Computed values

hybrid DFT (HSE06) gives Ba2TiMnSe6 (P-3m1) (+2.25% biaxial strain in the (0001) plane) (remark: not the ground state) a calculated band gap of 0.00 eV.
hybrid DFT (HSE06) gives Ta<sub>2</sub>AsP (R3m) a calculated band gap of 0.00 eV.
B1WC predicts that InAl<sub>3</sub>P<sub>4</sub> (Pmm2) has a calculated band gap of 2.22 eV.
hybrid DFT (HSE06) predicts that YAgSe<sub>2</sub> (C2/m) ((010) plane strained biaxially by -1%) has a calculated band gap of 2.57 eV.
HISS gives SnCuGe (F-43m) a calculated band gap of 0.00 eV.
optB86b-vdW gives BeZn<sub>4</sub>S<sub>4</sub>Te (R3m) (-3.6% uniaxial deformation along [11-20], cell otherwise fixed) a calculated band gap of 0.00 eV.
DD-RSH-CAM gives In<sub>2</sub>Ga<sub>2</sub>PAs<sub>3</sub> (Pmm2) a calculated band gap of 0.84 eV.
Hartree-Fock predicts that BaSr<sub>5</sub>S<sub>2</sub>Se<sub>4</sub> (Cm) has a calculated band gap of 8.96 eV.
rev-vdW-DF2 gives ScAlN2 (P3m1) (-0.75% uniaxial strain along [11-20]) a calculated band gap of 3.09 eV.
DSH predicts that Mg2CuAlSe4 (I-42m) has a calculated band gap of 3.62 eV.
r²SCAN+rVV10 predicts that MnGa<sub>4</sub> (Im-3m) (+2% equibiaxial strain in (001), other strain components zero) has a calculated band gap of 0.00 eV. In experiments on unstrained MnGa4 (Im-3m), the band gap is 0 eV (a metal, no gap).
BEEF-vdW predicts that GaAl2BP4 (Pmm2) has a calculated band gap of 1.17 eV.
r²SCAN+D3(BJ)-ATM gives RbSrCO<sub>3</sub>F (P-6m2) ((10-10) plane strained biaxially by -1%) a calculated band gap of 4.84 eV.
HISS+SOC gives CdZn3Se3Te (Pmm2) (+2.4% uniaxial strain along [010], other dimensions held) a calculated band gap of 1.87 eV.
hybrid DFT (HSE06) gives B<sub>2</sub>NP (I-42d) (at 3 GPa) a calculated band gap of 3.43 eV.
hybrid DFT (HSE06) gives WRh4 (I4/mmm) a calculated band gap of 0.00 eV.